Formula, Space group, System, Theory, Result, experimental value
TlCl₂, "P4₂/mnm, no. 136", -, r2SCAN, ρ 4.96 g/cm³; E_compound − E_competing phases 144 meV per atom; E_coh per atom 2.42 eV per atom; density of states at the Fermi level 0.59 per eV per atom, "TlCl2 (scheelite type, I41/a): density 4.64 g/cm³"
SrPbBr₄, "I4₁/amd, no. 141", -, r2SCAN+rVV10, E_f -1.71 eV per atom, -
LiCaBO3, P63/m, compare: elements, LDA, volume in the local-density approximation 10.85 Å^3/atom; E_f (LDA) -2.931 eV per atom, LiCaBO3 (Pbca): volume 10.30 Å³/atom (diffraction)
B₂O₃, "C2, no. 5", -, r2SCAN, atomic volume 16.7 Å^3/atom, B2O3 (P3121): volume 9.05 Å³/atom (diffraction)